DFT results

Q: What does HSE12s give for trigonal In₅AlP₂As₄ (#156)?
A: The computed width of the largest electronic gap close to EF is 0.903 eV and the computed HOMO-LUMO gap is 0.903 eV.

Task: estimate the r2SCAN meta-GGA result for a neutral Cd interstitial in Cd4HfSnO8 (P2/m) (28-atom cell).
Answer: computed width of the largest electronic gap close to EF 1.160 eV and computed HOMO-LUMO gap 0.000 eV

Q: What does HSE06+D3(BJ) give for a neutral V_Se center (next to 2 Ti and 1 Zr) in monoclinic Zr₂TiSn₂Se₁₀ (#12) (supercell size: 30 atoms)?
A: The computed width of the largest electronic gap close to EF is 1.014 eV and the computed HOMO-LUMO gap is 0.104 eV.

Q: What does HSE06 hybrid DFT give for a N_O center in rhombohedral ScCuOS (#166) (substituted fraction x = 1/8)?
A: The computed width of the largest electronic gap close to EF is 2.079 eV and the computed HOMO-LUMO gap is 0.000 eV.

Q: What does r2SCAN+rVV10 give for a Sc_V center in triclinic Li₃VOF₅ (#1) (substituted fraction x = 1/4)?
A: The computed width of the largest electronic gap close to EF is 1.896 eV and the computed HOMO-LUMO gap is 0.000 eV.

Q: What does GAM give for a Sb_P center in trigonal Ga₃AlPAs₃ (#156) (substituted fraction x = 1/4)?
A: The computed width of the largest electronic gap close to EF is 0.503 eV and the computed HOMO-LUMO gap is 0.503 eV.

Task: estimate the r2SCAN meta-GGA result for Au substituting for Al in CuAlTe2 (I-42d) (1 in 10).
Answer: computed width of the largest electronic gap close to EF 1.500 eV and computed HOMO-LUMO gap 0.000 eV
Experimentally, undoped CuAlTe2 (I-42d) has a band gap of 2.06 eV.

Q: What does DD-RSH-CAM give for monoclinic tin(II) fluoride?
A: The computed width of the largest electronic gap close to EF is 5.059 eV and the computed HOMO-LUMO gap is 5.059 eV.